compound, symmetry, system, experiment, functional, remark, ω_max(Γ) [cm^-1]
PbZnTe₂, -, free-standing 2D crystal, -, PBE, without LO-TO splitting, 197
rutile germanium dioxide, No. 136, uniaxial strain ∥ [001]: +0.75%, "unstrained GeO2 (rutile-type, P42/mnm): highest zone-centre phonon = 873 cm⁻¹ (300 K, micro-Raman spectroscopy)", PBEsol, without LO-TO splitting, 816